Simulation summary

Calculations on LaLuO3 (Pmn21) with r2SCAN meta-GGA yield an electron band mass of 0.70 m0. With DFT (PBEsol), we obtain for Y3Cu2Ag (No. 123) (at the lattice parameters of Y3Au2Ag) a basal-plane resistivity due to electron-phonon scattering at 300 K of 26.02 μΩ·cm, a phonon contribution to the c-axis resistivity at 300 K of 30.95 μΩ·cm, an e-ph coupling constant of 0.435 and an electron mean free path at 300 K of 5.294 nm. Calculations on YGaAl3N5 (No. 44) (at the lattice parameters of InGaAl3N5) with revTPSS yield a theoretical E_g (direct) of 2.080 eV. With SevenNet-l3i5 (machine-learned potential), we obtain for BaTa2O6 (No. 162) a C44 of 32.90 GPa, a Poisson's ratio from the Hill-averaged bulk and shear moduli of 0.315, a longitudinal sound velocity v_l (polycrystalline) of 4.675 km s⁻¹, a polycrystalline shear wave velocity of 2.430 km s⁻¹ and a Debye temperature from elastic wave velocities of 320.5 K. With DFT (PBEsol), we obtain for InGa4AlAs6 (No. 156) a mean atomic volume of 23.6 Å^3/atom. Calculations on BaCu2O2 (No. 141) with DFT (PBEsol) yield a lowest zone-centre optic mode frequency (negative when imaginary) of 46.03 cm^-1. With MS-PBEl, we obtain for NbCdGa2 (No. 123) a mean atomic volume of 16.9 Å^3/atom. Calculations on Rb2VMnF6 (Fm-3m) with SCAN yield an E_f of -3.08 eV/atom. With r2SCAN meta-GGA, we obtain for Hf4PtZn (No. 65) an E_f of -0.50 eV/atom. With DFT (PBEsol), we obtain for Ca2GeAl (No. 63) a compression modulus of 49 GPa. In experiments on Si (Ia-3) at ambient pressure, the volume is 18.26 Å³/atom (diffraction). Calculations on Si-III (under 4.5 GPa) with PET-MAD-S 1.6 (machine-learned potential) yield a mean atomic volume of 17.5 Å^3/atom. With r2SCAN meta-GGA, we obtain for In2AlGaS4 (Cm) (+0.5% biaxial strain in the (010) plane) a strain-induced change in total energy of 0.281 meV per atom and an avg. in-plane stress (+ = tension) of 0.373 GPa.